{"formula": "Hf1 O6 Ti2", "sg": "No. 5", "case": "+1.5% shear, axes [010] and [100]", "xc": "GGA-PBEsol", "calculated lowest direct bandgap [eV]": 3.951}
{"formula": "O6 Pt1 Sr2 Te1", "sg": "No. 87", "case": "under an applied pressure of 4 GPa", "xc": "PET-MAD-S 1.6 (machine-learned potential)", "mean atomic volume [Å^3/atom]": 13}
{"formula": "Al1 B3 N4", "sg": "No. 25", "case": "under an applied pressure of 3 GPa", "xc": "GFN1-xTB (tight binding)", "remark": "doubtful", "m_h* (harmonic average over directions) [m0]": 1.333}
{"formula": "gamma-Si3N4", "sg": "No. 227", "xc": "DFT-LDA", "calculated lowest direct bandgap [eV]": 3.207, "measured": "band gap = 4.85 eV (powder, soft X-ray emission and absorption)"}
{"formula": "Hf3InN4", "sg": "Pm-3m", "xc": "GGA-PBEsol", "lowest optical phonon frequency at Γ (imaginary shown as negative) [cm-1]": 122.7}
{"formula": "Al1 Co1 Ir1 Nb1", "sg": "No. 99", "xc": "GGA-PBEsol", "formation energy from the elements [eV atom⁻¹]": -0.6}
{"formula": "AgLi2F3", "sg": "I4/mmm", "xc": "HSE06@PBE", "calculated lowest direct bandgap [eV]": 4.358}
{"formula": "Mo1 O9 W2", "sg": "No. 65", "case": "biaxially strained by +1.6% in the (001) plane", "xc": "PET-OMAD-S (machine-learned potential)", "E(ε) − E(0) [meV/atom]": 10.25, "average in-plane stress (tensile positive) [GPa]": 6.661}
{"formula": "Au1 Mn2 Zn1", "sg": "No. 123", "case": "under uniaxial strain of +2% in the [110] direction", "xc": "GGA-PBEsol", "mean atomic volume [Å^3/atom]": 14}
{"formula": "Al2 S1 Se1", "case": "two-dimensional structure, in the unit cell of Ga2SeS", "xc": "GGA-PBEsol", "E_vac − E_VBM [eV]": 6.0}
{"formula": "Ga1 In1 S2", "case": "two-dimensional structure", "xc": "GGA-PBEsol", "remark": "doubtful", "m_h* (harmonic average over directions) [m0]": 3.249}
{"formula": "orthorhombic tridymite (SiO2)", "sg": "No. 20", "case": "under uniaxial strain of +4.5% in the [010] direction", "xc": "Tersoff (force field)", "E(ε) − E(0) [meV/atom]": 9.301, "σ (uniaxial, tension positive) [GPa]": 4.469}